Calculated properties

Formula  Space group  System  observed  Functional  Result
rhombohedral C3H12GaN  R3m, no. 160  under 8 GPa  C3H12GaN (R3m) at ambient pressure: a = 9.297, c = 6.665 Å (150 K, diffraction)  HSE06+D3  lattice constant a 8.228 Å; lattice constant c 5.902 Å; density 1.898 g/cm³; mean distance to the nearest neighbour 1.213 Å; shortest distance from H to its first shell of neighbours 1.087 Å; longest distance from H to its first shell of neighbours 1.531 Å
monoclinic BHfZr  P2/m, no. 10  ε_biax = +0.8% in the (001) plane  -  DFT (r2SCAN)  lattice constant a 5.561 Å; lattice constant b 3.206 Å; lattice constant c 11.43 Å; density 9.265 g/cm³; mean distance to the nearest neighbour 2.482 Å; shortest distance from Zr to its first shell of neighbours 2.525 Å
Sr2AgBi  P4/mmm  started as P4/mmm (form 1)  -  DFT (r2SCAN)  lattice constant a 4.040 Å; lattice constant c 8.001 Å; density 6.257 g/cm³; mean distance to the nearest neighbour 3.479 Å; shortest distance from Bi to another atom 3.504 Å
D022 Pd3Ta  I4/mmm, no. 139  ε_biax = +1% in the (110) plane  unstrained Pd3Ta (TiAl3 type (DO22), I4/mmm): a = 3.89 Å  DFT (r2SCAN)  lattice constant a 3.906 Å; lattice constant c 8.095 Å; density 13.45 g/cm³; mean distance to the nearest neighbour 2.738 Å; shortest distance from Pd to its first shell of neighbours 2.738 Å; longest distance from Pd to its first shell of neighbours 2.812 Å
rhombohedral FH6NSi  R3m, no. 160  -  -  HSE06+D3  lattice constant a 4.541 Å; lattice constant c 15.43 Å; density 1.214 g/cm³; mean distance to the nearest neighbour 1.301 Å
rhombohedral MgPb3S3Se  R3m, no. 160  ε_biax = +3% in the (0001) plane  -  DFT (r2SCAN)  lattice constant a 4.228 Å; lattice constant c 39.97 Å; density 6.612 g/cm³; mean distance to the nearest neighbour 2.920 Å; shortest distance from S to its first shell of neighbours 2.775 Å; longest distance from S to its first shell of neighbours 3.018 Å
tetragonal GeIr2SiZr  I4mm, no. 107  uniaxial strain ε = -4.5% along [001]  -  DFT (r2SCAN)  lattice constant a 4.060 Å; lattice constant c 28.72 Å; density 12.13 g/cm³; mean distance to the nearest neighbour 2.464 Å; shortest distance from Ir to its first shell of neighbours 2.356 Å; longest distance from Ir to its first shell of neighbours 2.431 Å
trigonal O6PbSb2  P-31m, no. 162  uniaxial strain ε = -0.75% along [1-100]  unstrained O6PbSb2 (O6PbSb2 type, P-31m): a = 5.3, c = 5.37 Å  DFT (PBEsol)  lattice constant a 5.309 Å; lattice constant c 5.379 Å; density 6.878 g/cm³; mean distance to the nearest neighbour 2.067 Å; shortest distance from Pb to its first shell of neighbours 2.553 Å; longest distance from Pb to its first shell of neighbours 2.555 Å
CO2 phase I  -  -  a = 5.56 Å (cubic, molecular centres on fcc lattice), density 1560 kg/m³ (dry ice)  HSE06+D3  lattice constant a 5.663 Å; density 1.609 g/cm³; mean distance to the nearest neighbour 1.162 Å; shortest distance from C to another atom 1.162 Å
trigonal C7Ge8Si  P3m1, no. 156  under 1.5 GPa  -  r²SCAN+rVV10  lattice constant a 2.907 Å; lattice constant c 29.11 Å; density 5.402 g/cm³; mean distance to the nearest neighbour 1.888 Å; shortest distance from Si to its first shell of neighbours 1.829 Å; longest distance from Si to its first shell of neighbours 1.829 Å
trigonal ordered Cd0.5Zn0.5S  P3m1, no. 156  -  -  DFT (PBEsol)  lattice constant a 3.937 Å; lattice constant c 19.60 Å; density 4.579 g/cm³; mean distance to the nearest neighbour 2.384 Å; shortest distance from S to its first shell of neighbours 2.315 Å; longest distance from S to its first shell of neighbours 2.514 Å
monoclinic AlBi2IS4  C2/m, no. 12  ε_biax = -2% in the (001) plane  -  DFT (r2SCAN)  lattice constant a 11.91 Å; lattice constant b 3.755 Å; lattice constant c 10.35 Å; density 5.611 g/cm³; mean distance to the nearest neighbour 2.599 Å; shortest distance from S to its first shell of neighbours 2.377 Å
C2H6Cl5TaTe  Cmc21  -  a = 8.023, b = 11.998, c = 10.752 Å (100 K, diffraction, on the paper's own axes)  r²SCAN+D3(BJ)  lattice constant a 8.104 Å; lattice constant b 12.04 Å; lattice constant c 10.79 Å; density 3.257 g/cm³; mean distance to the nearest neighbour 1.651 Å
tetragonal AgGe2Hf  P4/nmm, no. 129  -  -  DFT (r2SCAN)  lattice constant a 3.842 Å; lattice constant c 9.615 Å; density 10.10 g/cm³; mean distance to the nearest neighbour 2.748 Å
tetragonal CaInZn3  I4mm, no. 107  ε_biax = -2% in the (100) plane  -  DFT (r2SCAN)  lattice constant a 4.297 Å; lattice constant c 11.03 Å; density 5.731 g/cm³; mean distance to the nearest neighbour 2.666 Å; shortest distance from Zn to its first shell of neighbours 2.499 Å; longest distance from Zn to its first shell of neighbours 3.105 Å
Mg2Pb2SnSe5  I4/mmm  at 4 GPa  -  DFT (r2SCAN)  lattice constant a 4.113 Å; lattice constant c 28.65 Å; density 6.692 g/cm³; mean distance to the nearest neighbour 2.742 Å